formula; space group; system; method; remark; net magnetization [μ_B/atom]; measured
D019 Co3Pt; P63/mmc; (0001) surface, 8.2 Å film; HSEsol; -; 1.69; -
Co2PtNi2Al5; -; (101) film, about 8 Å thick (on the ordered crystal's own axes), with Si for the outermost Al; DFT-PBEsol; -; 0.13; -
Fe2 Ni5 Pt1; Pbam; -; DFT-r2SCAN; -; 1.28; -
I4 Mo1 O1 Tl1; C2; nanosheet, 2 ML; DFT (LDA); not the ground state; 0.13; -
Co1 Ir1 Sc1 Sn1; F4̄3m; -; r2SCAN+rVV10; -; 0.27; -
C5 Ca4 Fe1 Mn1 Ni1; Cm; -; DFT-HSE06; -; 0.47; -
Cu4 Mn1 Sc5; P4/mmm; (110) surface, film 6.7 angstroms in thickness; DFT (LDA); doubtful; 0.29; -
Al4 Co1 Cu5; C2/m; (010) surface, film 7.9 angstroms in thickness; BEEF-vdW; -; 0.08; -
Fe5 Ge1; P3̄m1; (112̄0) surface, film 8.0 angstroms in thickness; DFT-HSE06; -; 2.36; -
Cu1 Ni1; I4₁/amd; (001) surface, film 8.7 angstroms in thickness; DFT-PBEsol; -; 0.18; -
gadolinium sesquioxide; -; slab model of the (0001) surface, t ≈ 12 Å, outermost O atoms replaced with S; LDA (VWN); -; 2.80; -
Ga1 Ni8 Pt2; C2/m; (110) surface, film 6.9 angstroms in thickness; HISS; -; 0.74; -
Li3 Pr1 Sb2; P3̄m1; (101̄0) surface, film 3.9 angstroms in thickness; DFT-PBEsol; -; 0.35; -
Fe1 Rh4 Si2; R3̄m; (0001) surface, film 13.3 angstroms in thickness; SOGGA; -; 0.62; -
In1 Mo1 O4; Cmmm; (010) surface, film 6.8 angstroms in thickness; DFT-HSE06; -; 0.17; -
Cr1 Rh4; -; slab model of the (110) surface, ~13 Å thick ({210} of the parent cubic lattice), outermost Rh replaced by Ir; DFT (LDA); -; 0.00; -
Al3 Fe2 Ni3; Amm2; -; DFT-HSE06; -; 0.82; -
Fe1 Pt2; P6₃/mmc; (101̄0) surface, film 14.9 angstroms in thickness; DFT-PBEsol; -; 1.30; -
Co4 Ir1 Pt1; P3̄m1; (101̄0) surface, film 9.0 angstroms in thickness; DFT-PBEsol; -; 1.28; -
perovskite gadolinium nickelate; Pnma; -; DFT-r2SCAN; -; 1.60; saturation moment per atom 1.5 μB (powder, in a saturating field, 2 K, magnetization to 14 T)
vanadium(IV) oxide; I4₁/amd; -; DFT-PBEsol; -; 0.33; -
Fe5Pd; P2/m; -; r2SCAN+rVV10; -; 2.43; -
Fe2 Ga2 S5; P3̄m1; -; DFT-HSE06; not the ground state; 0.89; -
Cr1 Ta4; I4/m; (100) surface, film 3.6 angstroms in thickness; DFT-HSE06; -; 0.97; -